[PBE] rhombohedral RbSbF₆ [R3̄, No. 148], in the unit cell of CsSbF₆: calculated E_g = 4.16 eV
[HSE06] trigonal Al₃P₂Sb [P3m1, No. 156], in the unit cell of Ga₃P₂Sb: calculated E_g = 0.89 eV
[HSE06] cubic ordered Ge₀.₁₂₅Si₀.₈₇₅ [P4̄3m, No. 215], ε_biax = -2.4% in the (001) plane: calculated E_g = 0.92 eV
[PBE0] zinc-blende GaP [F-43m]: calculated E_g = 3.05 eV [lab value: band gap 2.26 eV (300 K)]
[PBEsol] Rb2TeCl3I3 [R3m]: calculated E_g = 1.82 eV
[PBEsol] rhombohedral PtNi₃Al₄ [R3, No. 146], under uniaxial strain of +0.5% in the [0001] direction: calculated E_g = 0.00 eV
[HSE06@PBE] monoclinic Ga₂AlBN₄ [Pm, No. 6]: calculated E_g = 4.27 eV
[HSE06@PBE] monoclinic Cd₄HfSnO₈ [P2/m, No. 10]: calculated E_g = 2.40 eV
[WC] trigonal ordered Cd₀.₇₅Zn₀.₂₅Se [P3m1, No. 156], shear strain of +3% between the [112̄0] and [11̄00] directions: calculated E_g = 0.60 eV
[HSE06] tetragonal Ge₂HfTiO₆ [P4/mmm, No. 123]: calculated E_g = 2.37 eV
[rev-vdW-DF2] monoclinic Hf₂ZrTiS₂Se₆ [Cm, No. 8], ε_biax = +1.5% in the (100) plane (remark: doubtful: the gap is so narrow that the bands may be crossed or inverted): calculated E_g = 0.02 eV
[PBE0@PBE] trigonal Zr₂GeSiO₈ [P3m1, No. 156]: calculated E_g = 6.38 eV